Calculated properties

Q: What does r2SCAN give for orthorhombic K3TlF4 (space group Amm2)?
A: The computed direct band gap deformation potential ∂E_g,dir/∂ln V is 0.76 eV and the bulk modulus (K) is 34.2 GPa.

Task: estimate the r2SCAN+rVV10 result for monoclinic Sn2SeS (space group P2_1/m).
Answer: computed direct band gap deformation potential ∂E_g,dir/∂ln V 4.49 eV and bulk modulus (K) 29.8 GPa

Q: What does r2SCAN+U+rVV10 give for saltonseaite (K3NaMnCl6)?
A: The computed direct band gap deformation potential ∂E_g,dir/∂ln V is 1.33 eV, the logarithmic derivative of the magnetic moment with respect to volume is 0.00 and the bulk modulus (K) is 23.3 GPa.

Task: estimate the r2SCAN+rVV10 result for orthorhombic Ge2SeS (space group Pmc2_1).
Answer: computed direct band gap deformation potential ∂E_g,dir/∂ln V 1.06 eV and bulk modulus (K) 26.1 GPa

Task: estimate the r2SCAN result for Sr2VN3 (space group Cmcm).
Answer: computed direct band gap deformation potential ∂E_g,dir/∂ln V -0.09 eV and bulk modulus (K) 95.1 GPa

Q: What does r2SCAN give for orthorhombic Na2PbO2 (space group Pbcn)?
A: The computed direct band gap deformation potential ∂E_g,dir/∂ln V is -0.06 eV and the bulk modulus (K) is 31.2 GPa.

Task: estimate the r2SCAN result for ScGaAl2S6 (space group C2/c).
Answer: computed direct band gap deformation potential ∂E_g,dir/∂ln V 0.42 eV and bulk modulus (K) 73.8 GPa

Q: What does r2SCAN+rVV10 give for chalcostibite CuSbS2 (space group Pnma)?
A: The computed direct band gap deformation potential ∂E_g,dir/∂ln V is -3.25 eV and the bulk modulus (K) is 55.1 GPa.
As measured, it has a bulk modulus of 49 GPa (single crystal, synchrotron single-crystal XRD in neon).

Q: What does r2SCAN give for Cu2BeSiSe4 (space group I-42m)?
A: The computed direct band gap deformation potential ∂E_g,dir/∂ln V is -3.81 eV and the bulk modulus (K) is 76.0 GPa.

Task: estimate the r2SCAN result for orthorhombic SrCaZnP2 (space group Cmc2_1).
Answer: computed direct band gap deformation potential ∂E_g,dir/∂ln V -1.69 eV and bulk modulus (K) 43.3 GPa

Q: What does r2SCAN+U give for monoclinic SrMoSiO5 (space group C2/c)?
A: The computed direct band gap deformation potential ∂E_g,dir/∂ln V is 0.33 eV, the logarithmic derivative of the magnetic moment with respect to volume is 0.18 and the bulk modulus (K) is 129 GPa.

Task: estimate the r2SCAN result for Li2TaO3 (space group Fddd).
Answer: computed direct band gap deformation potential ∂E_g,dir/∂ln V 2.87 eV and bulk modulus (K) 119 GPa

Task: estimate the r2SCAN result for orthorhombic RbSbB2O6 (space group Pmn2_1).
Answer: computed direct band gap deformation potential ∂E_g,dir/∂ln V -8.16 eV and bulk modulus (K) 67.4 GPa

Q: What does r2SCAN+rVV10 give for SbAsTe3 (space group Pnma)?
A: The computed direct band gap deformation potential ∂E_g,dir/∂ln V is 2.03 eV and the bulk modulus (K) is 23.4 GPa.

Task: estimate the r2SCAN+rVV10 result for fluorite-type SrCl2 (space group Fm-3m).
Answer: computed direct band gap deformation potential ∂E_g,dir/∂ln V 0.58 eV and bulk modulus (K) 39.8 GPa
Experiment gives SrCl2 (Fm-3m) a bulk modulus of 33.5 GPa (fluorite, 300 K, adiabatic, from single-crystal constants, pulse ultrasonic elastic constants).

Task: estimate the r2SCAN+rVV10 result for trigonal W2MoSe2S4 (space group P3m1).
Answer: computed direct band gap deformation potential ∂E_g,dir/∂ln V -1.87 eV and bulk modulus (K) 36.0 GPa

Task: estimate the r2SCAN+rVV10 result for YInS3 (space group P21/m).
Answer: computed direct band gap deformation potential ∂E_g,dir/∂ln V 0.13 eV and bulk modulus (K) 38.3 GPa

Q: What does r2SCAN give for cubic perovskite PbHfO3?
A: The computed direct band gap deformation potential ∂E_g,dir/∂ln V is -0.56 eV and the bulk modulus (K) is 179 GPa.
As measured, PbHfO3 (orthorhombic perovskite, Pbam) has a bulk modulus of 142 GPa.

Task: estimate the r2SCAN result for BeAs2 (space group C2/c).
Answer: computed direct band gap deformation potential ∂E_g,dir/∂ln V -0.29 eV and bulk modulus (K) 76.8 GPa

Q: What does r2SCAN+U give for NiTi2O2(PO4)2 (space group P21/c)?
A: The computed direct band gap deformation potential ∂E_g,dir/∂ln V is 2.67 eV, the logarithmic derivative of the magnetic moment with respect to volume is -0.01 and the bulk modulus (K) is 107 GPa.

Task: estimate the r2SCAN+rVV10 result for Al5Sb3Te3 (space group Pmm2).
Answer: computed direct band gap deformation potential ∂E_g,dir/∂ln V 1.72 eV and bulk modulus (K) 41.3 GPa

Task: estimate the r2SCAN+rVV10 result for monoclinic GaAl2Sb3 (space group Cc).
Answer: computed direct band gap deformation potential ∂E_g,dir/∂ln V -2.60 eV and bulk modulus (K) 57.0 GPa

Task: estimate the r2SCAN+U result for triclinic Mg2MnVO6 (space group P1).
Answer: computed direct band gap deformation potential ∂E_g,dir/∂ln V 5.65 eV, logarithmic derivative of the magnetic moment with respect to volume 0.00 and bulk modulus (K) 149 GPa

Q: What does r2SCAN+U give for tetragonal Pb4Fe3O8Cl (space group P4/mmm)?
A: The computed direct band gap deformation potential ∂E_g,dir/∂ln V is -2.81 eV, the logarithmic derivative of the magnetic moment with respect to volume is 0.06 and the bulk modulus (K) is 87.0 GPa.

Q: What does r2SCAN give for orthorhombic PbZrO3 (space group Pba2)?
A: The computed direct band gap deformation potential ∂E_g,dir/∂ln V is 2.01 eV and the bulk modulus (K) is 127 GPa.
Experimentally, PbZrO3 (orthorhombic (I), Pbam) has a bulk modulus of 154 GPa (K0' fixed at 4, Birch-Murnaghan fit, X-ray diffraction).

Q: What does r2SCAN give for tetragonal Hf2FePdBi2 (space group I-42d)?
A: The computed direct band gap deformation potential ∂E_g,dir/∂ln V is -8.75 eV and the bulk modulus (K) is 128 GPa.

Q: What does r2SCAN give for cubic Co2MnS4 (space group Fd-3m)?
A: The computed direct band gap deformation potential ∂E_g,dir/∂ln V is 1.10 eV, the logarithmic derivative of the magnetic moment with respect to volume is 0.35 and the bulk modulus (K) is 104 GPa.

Task: estimate the r2SCAN result for BaY2GeN4 (space group Cmcm).
Answer: computed direct band gap deformation potential ∂E_g,dir/∂ln V 0.26 eV and bulk modulus (K) 134 GPa

Q: What does r2SCAN+U give for CrSiO3 (space group C2/c)?
A: The computed direct band gap deformation potential ∂E_g,dir/∂ln V is 5.88 eV, the logarithmic derivative of the magnetic moment with respect to volume is 0.06 and the bulk modulus (K) is 82.5 GPa.

Q: What does r2SCAN give for monoclinic Ag4ScF7 (space group C2/m)?
A: The computed direct band gap deformation potential ∂E_g,dir/∂ln V is 1.31 eV and the bulk modulus (K) is 40.4 GPa.

Q: What does r2SCAN give for SrCrN2 (space group P21/c)?
A: The computed direct band gap deformation potential ∂E_g,dir/∂ln V is -1.39 eV, the logarithmic derivative of the magnetic moment with respect to volume is 0.97 and the bulk modulus (K) is 91.6 GPa.

Q: What does r2SCAN+U give for triclinic Fe6O5F7 (space group P1)?
A: The computed direct band gap deformation potential ∂E_g,dir/∂ln V is 0.06 eV, the logarithmic derivative of the magnetic moment with respect to volume is 0.12 and the bulk modulus (K) is 144 GPa.